We ran RPBE on the (0001) Ti2KCO2 surface (space group P6_3/mmc, #194) (slab: large) and found that its energy of hydrogen adsorption with the revised Perdew–Burke–Ernzerhof (RPBE) functional is 0.14 eV.

We ran r²SCAN on Mg2Ti3Fe2 (space group I4/mmm) (remark: the magnetic order is undecided) and found that its magnetization M is 0.11 μB per atom.

We ran r2SCAN+rVV10 on La3MnGaSe7 (space group P63) and found that its formation enthalpy is -1.81 eV/atom.

We ran HSE06 on Mg<sub>6</sub>CdZnO<sub>8</sub> (space group Fm-3m) and found that its theoretical E<sub>gap</sub> is 3.49 eV.

We ran r²SCAN on LaVO<sub>4</sub> (space group Cmce) and found that its V/N is 15.1 Å^3/atom. In experiments on LaVO4 (P21/c), the volume is 13.90 Å³/atom (293 K, diffraction).

We ran PBEsol on Na2TiAs2 (space group Ibam) and found that its magnetization M is 0.00 μB per atom.

When Lu<sub>2</sub>RuAl (space group Amm2) is calculated with r²SCAN, the bulk modulus K is 84 GPa.

When PbCu<sub>7</sub>W<sub>8</sub>O<sub>32</sub> (space group C2) is calculated with HSE06 (remark: the magnetic order is undecided), the magnetization M is 0.02 μB per atom.

When CaGeN<sub>2</sub> (space group Pca2<sub>1</sub>) is calculated with an estimate of Ce³⁺'s light (r2SCAN+U ΔSCF and a learned potential's force constants, scaled to measurement), the est. Ce(III) 5d-to-4f transition energy in emission is 2.09 eV.

We ran r2SCAN+rVV10 on a (110)-oriented surface of NdAgCl<sub>4</sub> (space group I4<sub>1</sub>/a) and found that its surface energy σ is 0.38 J m-2.

We ran PBEsol on VPt<sub>8</sub> (space group I4/mmm) and found that its modulus of rigidity (G) is 100 GPa and its modulus of elasticity is 270 GPa.

We ran r²SCAN on a (111)-oriented surface of RhPtP (space group F-43m) and found that its surface energy σ is 1.04 J m-2.

We ran r²SCAN on CsScS2 (space group I-42d) and found that its ρ is 2.97 g cm⁻³, its energy relative to competing phases is 97 meV per atom and its atomization energy per atom is 4.53 eV/atom.

We ran r²SCAN on Cs2NaGdHF5 (space group Amm2) (remark: the magnetic order is undecided) and found that its largest local moment is 6.83 μB, its volume magnetization μ<sub>0M</sub> is 0.43 T and its ferromagnetic stabilization energy relative to the lowest competing magnetic order is 0.0 meV per magnetic atom.

We ran r²SCAN on a (0001)-oriented surface of NaMg<sub>2</sub>Ti<sub>2</sub>Nb<sub>6</sub>N<sub>11</sub> (space group R-3m) (slab: large) and found that its O adsorption energy (r2SCAN) is 0.55 eV.

When Mg<sub>15</sub>TiV<sub>4</sub>O<sub>20</sub> (space group P2<sub>1</sub>/m) is calculated with r2SCAN+U (remark: the magnetic order is undecided), the largest local moment is 2.18 μB and the ferromagnetic stabilization energy relative to the lowest competing magnetic order is -197 meV per magnetic atom.

We ran HSE06 on CaLaAlHfO<sub>6</sub> (space group P2<sub>1</sub>) and found that its theoretical min. direct gap is 6.69 eV.

When interstitial H in In<sub>4</sub>As<sub>3</sub>Te (space group I-42m) is calculated with r2SCAN+rVV10, the change in total magnetic moment of the cell on adding one H atom is 0.00 μB.

When La<sub>2</sub>LuGa<sub>4</sub>AlO<sub>12</sub> (space group Ibca) is calculated with HSE06, the theoretical min. direct gap is 5.13 eV and the theoretical E<sub>g</sub> (with SOC) is 5.12 eV.

When the (011) surface of NiIrGe2 (space group P21/m) (sites: 1) is calculated with RPA, on RPBE's structures, the hydrogen adsorption energy in the random phase approximation is -0.21 eV.

When a (001)-oriented surface of Mg<sub>5</sub>Pd<sub>2</sub>Pt<sub>4</sub>Hg (space group P4/mmm) is calculated with RPBE, the energy of hydrogen adsorption with the revised Perdew–Burke–Ernzerhof (RPBE) functional is -0.12 eV.

We ran r²SCAN on a (1-10)-oriented surface of Bi<sub>11</sub>MnO<sub>11</sub>(SO<sub>3</sub>)<sub>6</sub>F (space group P1) and found that its surface energy σ is 0.40 J m-2.

We ran the study of adsorption in HSE06 (starting from r2SCAN's structures) on the (100) surface of LiCuZnSiS4 (space group I-4) (slab: large) and found that its HSE06 adsorption energy of CO is -0.43 eV.

We ran r2SCAN+rVV10 on KY<sub>2</sub>SbTe<sub>2</sub> (space group P-3m1) and found that its ρ is 4.97 g cm⁻³, its energy relative to competing phases is 8 meV per atom and its atomization energy per atom is 4.47 eV/atom.

We ran r²SCAN on Mn<sub>2</sub>Pd<sub>9</sub>I (space group P-4m2) and found that its formation enthalpy is -0.25 eV/atom.

We ran r²SCAN on Ni2CuZn (space group Pmma) and found that its ρ is 9.09 g cm⁻³, its energy relative to competing phases is 30 meV per atom, its atomization energy per atom is 3.76 eV/atom and its N(E<sub>F</sub>) is 0.75 per eV per atom.

We ran a search for surface states (r2SCAN+rVV10) on HgCd7Te8 (space group F-43m) and found that its theoretical intrusion of empty surface bands into the bulk gap is 0.00 eV, its theoretical in-gap extent of occupied surface states above the bulk VBM is 0.00 eV and its theoretical energy range of the band gap covered by surface states is 0.00 eV.

When Cu<sub>3</sub>FeS<sub>4</sub> (space group I-42m) is calculated with r2SCAN+rVV10, the ρ is 4.47 g cm⁻³, the energy relative to competing phases is 6 meV per atom, the atomization energy per atom is 4.11 eV/atom and the N(E<sub>F</sub>) is 0.46 per eV per atom. Experiment gives Cu3FeS4 (idaite) a density of 4.2 g/cm³ (specific gravity).

We ran r2SCAN+rVV10 on a neutral Zn monovacancy in Bi<sub>6</sub>Zn<sub>2</sub>Te<sub>4</sub>Se<sub>2</sub>S<sub>5</sub> (space group P-3m1) (Zn-rich) and found that its formation energy E<sub>f</sub> is 2.96 eV.

We ran r²SCAN on a (10-10)-oriented surface of Nd<sub>2</sub>O<sub>3</sub> (space group R-3c) and found that its surface energy σ is 1.19 J m-2.

We ran HSE06 on Ag<sub>12</sub>AuV<sub>11</sub>F<sub>72</sub> (space group P2/m) and found that its theoretical E<sub>g</sub> (with SOC) is 1.90 eV.

We ran G₀W₀@r2SCAN (with r2SCAN's spin-orbit coupling added) on ZnBeS2 (space group I-42d) and found that its theoretical lowest direct energy gap at the G0W0 level including spin–orbit interaction is 4.71 eV and its theoretical G0W0+SOC direct–fundamental gap difference is 0.00 eV.